DFT results

Formula; Space group; System; Theory; V/N [Å3/atom]; experiment
Cs₂AgInI₆ double perovskite; -; -; r2SCAN+D3(BJ)+SOC; 41; -
trigonal NiZnInBi; P3m1; +1.5% equibiaxial strain in (0001); DFT-LDA; 20; -
trigonal Al₆P₅As; P3m1; -1% equibiaxial strain in (0001); DFT-LDA; 20; -
orthorhombic MgHfZr₂; Pmm2; external pressure of 6 GPa; PET-MAD-S 1.6 (machine-learned potential); 21; -
fcc Ir; Fm-3m; -; rSCAN; 14; volume = 14.15 Å³/atom (diffraction)
wurtzite GaN; P63mc; -; DFT (PBEsol); 11; volume = 11.52 Å³/atom (diffraction)
tetragonal Y₄Pd₄AlBi; P4/m; uniaxial [100] strain of -3%; DFT (PBE); 22; -
cubic hafnium oxide; Fm-3m; -; rSCAN; 11; volume = 11.15 Å³/atom (diffraction)